DFT results

compound & symmetry & system & observed & theory & calculated Eg^dir [eV] \\
\hline
Mg3N2O8 & P2_1/c & uniaxial strain ∥ [001]: -2% & - & PBE0@PBE & 8.046 \\
Ga3AlB2N6 & Cm & at 8 GPa & - & HSE06@PBE & 4.387 \\
BaCl2 & Fm-3m & keeping the SrCl2 lattice & - & PBE0@PBE & 7.725 \\
Cd2STe & P3m1 & - & - & HSEsol & 0.827 \\
Sn2Ge2SSe3 & Pm & pressurized to 2 GPa & - & DFT-LDA & 0.706 \\
beta-GaNaO2 & - & - & - & PBE0@PBE & 5.198 \\
Mg4SSe3 & Pm & -3.6% uniaxial strain along [001] & - & vdW-DF-cx & 2.760 \\
ZnSiO3 & Ibam & uniaxial strain ∥ [100]: +0.75% & - & HSE06@PBE & 5.613 \\
InGaN2 & Cm & - & In0.5Ga0.5N (alloy, wurtzite, P63mc): band gap 1.75 eV (film, 295 K, optical absorption) & r2SCAN meta-GGA & 0.563 \\
BiMg2Sb3O12 & Cmm2 & - & - & HSE06@PBE & 2.274 \\
TiCl4 & C2/c & - & - & HSE06 hybrid DFT & 3.750 \\
zincblende AlN & - & - & AlN (F-43m): smallest direct gap 5.93 eV (film, spectroscopic ellipsometry) & HSE06 hybrid DFT & 5.566 \\
YNbO4 & P21/c & -0.5% biaxial strain in the (100) plane & unstrained YNbO4 (monoclinic fergusonite, C2/c): band gap 4.56 eV (powder, 300 K, diffuse reflectance) & DFT-LDA & 2.107 \\
HfSiO4 & Cmmm & under biaxial strain of -1% in the (001) plane & - & WC & 1.813 \\
GeSc2Se2Te2 & Imm2 & - & - & DFT (PBEsol) & 0.448 \\
stishovite (SiO2) & P4_2/mnm & pressurized to 2.5 GPa & SiO2 (P42/mnm) at ambient pressure: optical gap 8.75 eV (single crystal, 290 K, optical absorption threshold) & GW (G0W0 from PBEsol) & 8.335 \\
SnHfO4 & P-4m2 & - & - & revTPSS & 2.182 \\
orthorhombic perovskite ScLaO3 & - & uniaxial strain ∥ [100]: +1.5% & unstrained ScLaO3 (Pnma): band gap 6.0 eV (onset of optical conductivity) & HSE06 hybrid DFT & 5.859 \\
AlInP2 & P3m1 & keeping the GaAlP2 lattice & Al0.5In0.5P (alloy, F-43m): smallest direct gap 2.61 eV (film, 6e+17 carriers per cm³, p-type cladding layer in laser structure, photoreflectance) & PBEsol+D3(BJ) & 1.962 \\
Al3Ga2In3P8 & Cm & under biaxial strain of +1.5% in the (001) plane & - & PBE0@PBE & 2.769 \\
Nb2S5 & Pbam & - & - & r2SCAN meta-GGA & 0.642 \\
orthorhombic ZnGeN2 & Pna2_1 & under biaxial strain of +4.5% in the (001) plane & unstrained ZnGeN2 (Pna21): band gap 3.2 eV (powder, diffuse reflectance at room temperature) & DFT (PBEsol) & 1.326 \\
Al4Te2SeS & Pm & - & - & HSE06@PBE & 2.165 \\
In2O3 & R-3 & +1.8% shear strain between [0001] and [11-20] & unstrained In2O3 (cubic bixbyite, Ia-3): optical gap 3.75 eV & r2SCAN meta-GGA & 1.795 \\